scheelite-type BaWO$_{4}$ (space group I4$_{1}$/a, No. 88) by r²SCAN, of the electrons alone, at long wavelengths -> refractive index 1.807, birefringence 0.001; vs measured: refractive index = 1.84
KZrO$_{2}$ (space group R$\bar{3}$m, No. 166) by r²SCAN -> mean ε2 of the transitions between bands from 800 to 2500 nm 0.5, mean absorption of a small sphere in water from 700 to 1350 nm 18.3 μm² per μm³, mean absorption of a small sphere in water from 400 to 700 nm 28.7 μm² per μm³
Ti$_{4}$CNF$_{4}$ (space group P2/m, No. 10) by r²SCAN+rVV10 -> width of the clear window above the lowest plasmon 0.00 eV, width of the hyperbolic range of photon energy 1.36 eV, chroma C* 4, lightness L* 77, redness a* 0.00, yellowness b* 4
tetragonal TlInTe$_{2}$ by HSE -> calculated least direct gap 1.08 eV
SbAsO$_{3}$ (space group Pc, No. 7) by HSE06+D3 (remark: without LO-TO splitting) -> highest zone-center phonon frequency 828 cm-1
KBiTi$_{2}$O$_{6}$ (space group R3, No. 146) by HSE (remark: without LO-TO splitting) -> highest zone-center phonon frequency 850 cm-1
Tl$_{4}$TiS$_{4}$ (space group P2$_{1}$/c, No. 14) by HSE -> calculated band gap 2.96 eV
MgScS$_{2}$ (space group R$\bar{3}$m, No. 166) by r²SCAN -> volume 17.7 Å³/atom
NaTlO (space group Pnma) by r²SCAN -> net magnetic moment 0.00 μB/atom
K$_{2}$PtI$_{6}$ (space group I4/m, No. 87), start: r²SCAN by GW (G₀W₀@r²SCAN) -> calculated band gap 1.95 eV; vs measured: K2PtI6 (P4/mnc): band gap = 1.36 eV (powder)
BaGa$_{2}$PH$_{2}$ (space group Cm, No. 8) by G0W0 with spin-orbit coupling -> calculated band gap 1.76 eV
Zr$_{5}$Ga$_{3}$ (space group P6$_{3}$/mcm, No. 193) by r²SCAN -> share of sunlight that a flat surface absorbs 46 %, plasmonic quality −ε1/ε2 at 633 nm 0.00, reflectance at 633 nm 57 %, transmittance of daylight through a film 10 nm thick 22 %, contrast of the reflectance between polarisations at 633 nm 7 points, ratio of the second-greatest to the greatest of the three principal plasma energies 0.69
CdSiSe$_{3}$ (space group I$\bar{4}$2d, No. 122) by r²SCAN -> net magnetic moment 0.00 μB/atom
Li$_{2}$IrSi (space group F$\bar{4}$3m, No. 216) by GGA-PBEsol -> density 8.10 g/cm³, states at Fermi level 0.32 per eV per atom
BiTaOF$_{6}$ (space group P2$_{1}$/m, No. 11) by HSE06, on the structure from r²SCAN -> electronic permittivity in HSE06 2.94
cristobalite-type BPO$_{4}$, temperature: 300 by Boltzmann equation in PET-MAD, on a structure that the potential relaxed and DFT didn't -> share of the lattice thermal conductivity that is tunnelling between modes at 300 K by the Boltzmann equation in a learned potential 0.0 %, share of the heat-carrying phonons' scattering that is by four-phonon collisions at 300 K by the Boltzmann equation in a learned potential 8 %, free path beyond which half of the heat is carried at 300 K by the Boltzmann equation in a learned potential 44.1 nm